{"formula": "ReNCl4", "sg": "I4", "xc": "r2SCAN+rVV10", "total magnetic moment per atom [μB/atom]": 0.0}
{"formula": "cesium auride (CsAu)", "sg": "Cmcm, No. 63", "xc": "HSE06 hybrid DFT", "calculated band gap [eV]": 0.4, "experimental value": "CsAu (Pm-3m): optical gap 2.6 eV (optical absorption)"}
{"formula": "InGaTe2", "sg": "C2/m, No. 12", "xc": "r2SCAN meta-GGA", "volume [A^3/atom]": 35}
{"formula": "Fe2O(PO4)", "sg": "I4_1md, No. 109", "xc": "r2SCAN+U", "calculated band gap [eV]": 0.4}
{"formula": "CsFePdF6", "sg": "Imma, No. 74", "xc": "r2SCAN+rVV10", "volumetric mass density [g/cm^3]": 4.61, "E_compound − E_competing phases [meV per atom]": 4, "E_coh per atom [eV/atom]": 4.10, "experimental value": "CsFePdF6 (cubic, Fd-3m): density 4.51 g/cm³ (X-ray)"}
{"formula": "GaZrSe3", "sg": "P3m1, No. 156", "xc": "r2SCAN+rVV10", "total magnetic moment per atom [μB/atom]": 0.0}
{"formula": "KSrSb", "sg": "P4/nmm", "xc": "optB86b-vdW", "volumetric mass density [g/cm^3]": 3.23}
{"formula": "Ti2TcAu", "sg": "Fm-3m, No. 225", "xc": "r2SCAN meta-GGA", "ΔE_f [eV/atom]": -0.4}
{"formula": "VMoF6", "sg": "Fm-3m, No. 225", "xc": "r2SCAN+U", "ΔE_f [eV/atom]": -3.0}
{"formula": "KCo4O8", "sg": "I4/m", "xc": "r2SCAN meta-GGA", "volume [A^3/atom]": 10}
{"formula": "La3Ni2Si2B12", "sg": "I4/mmm, No. 139", "xc": "r2SCAN meta-GGA", "volumetric mass density [g/cm^3]": 5.35, "E_compound − E_competing phases [meV per atom]": 15, "E_coh per atom [eV/atom]": 6.16, "density of states at the Fermi energy [per eV per atom]": 0.24}
{"formula": "CaTiS2", "sg": "R-3m, No. 166", "xc": "r2SCAN meta-GGA", "ΔE_f [eV/atom]": -1.9}
{"formula": "CsCl-type LuPd", "sg": "Pm-3m, No. 221", "xc": "DFT (PBE)", "shear modulus of elasticity [GPa]": 37.8, "modulus of elasticity in tension [GPa]": 101}
{"formula": "Na3ScBr6", "sg": "P-31c, No. 163", "xc": "DFT (PBE)", "ΔE_f [eV/atom]": -1.6}
{"formula": "CsLiWO4", "sg": "F-43m", "xc": "DFT (PBE)", "volume [A^3/atom]": 22}
{"formula": "IrSiP", "sg": "Pmn2_1, No. 31", "xc": "r2SCAN meta-GGA", "volume [A^3/atom]": 15}